Computed values

Calculations on the ordered Sc0.5Ga0.5N (11-20) surface in #156 (thickness t = 8.5 Å) with SCAN yield an electron affinity (EA) of 2.5 eV.
Calculations on GaB5Sb5As in #8 with DFT (r2SCAN) yield a mean As–neighbor distance (4 nearest neighbors) of 2.152 Å and a mean Sb–neighbor distance (4 nearest neighbors) of 2.341 Å.
With MACE-MPA-0+D3(BJ) (machine-learned potential), we obtain for a nanosheet of SrH4O3 in #26 (1 monolayer) a cleavage energy of 0.8 J m-2.
Calculations on TaNb3V2C6 in C2/m with DFT (r2SCAN) yield a near-Fermi-level density of states (DOS, window half-width ≈ 0.4 eV) of 0.406 states/eV per atom.
Calculations on AlNiCoTi in #99 with DFT-PBE yield a unit cell dimension a of 2.985 Å and a c-axis lattice parameter of 5.739 Å.
With DFT-PBE, we obtain for FeMnNi2 in #123 a unit cell dimension a of 2.626 Å, a c-axis lattice parameter of 6.867 Å, a crystal density of 8.000 g/cm^3, a ⟨d_NN⟩ of 2.519 Å and a minimum interatomic distance of 2.508 Å.
Calculations on TiSnS2Se2 in P2/m with PBE+D3(BJ) yield a unit cell dimension a of 5.690 Å, a b of 3.573 Å, a c-axis lattice parameter of 6.452 Å, a crystal density of 4.922 g/cm^3, a ⟨d_NN⟩ of 2.526 Å and an angle between the a and c axes of the conventional cell of 91.78 °.
Calculations on a nanosheet of 3R-tungsten disulfide in #160 (2L) with HSE03 yield a calculated E_gap of 1.8 eV. Experiment gives WS2 (R3m) an optical gap of 1.95 eV (film, 1 layer, 295 K, micro-photoluminescence peak).
Calculations on the neutral point defect Va_{O} (2-fold site) in Ga3PO7 in #160 (33 atoms/cell) with HSE06@PBE yield a calculated width of the largest electronic gap close to E_F of 4.109 eV and a calculated occupied-unoccupied gap of 4.109 eV.
Calculations on TaW2Mo2 in Fmm2 with EAM (force field) yield a wavenumber of the lowest-lying optical phonon at the Brillouin zone centre (negative if imaginary) of 71.31 cm-1.
With DFT-PBEsol, we obtain for the (010) surface of CoNiGeSi in Pmc21 (17.5 Å film) a ⟨d_NN⟩ of 2.271 Å, a distance between the top and bottom atomic planes of the slab of 16.16 Å and a minimum interatomic distance of 2.219 Å.
Calculations on a nanosheet of HfSSe in #11 (2L) with WC yield an electron affinity (EA) of 5.1 eV.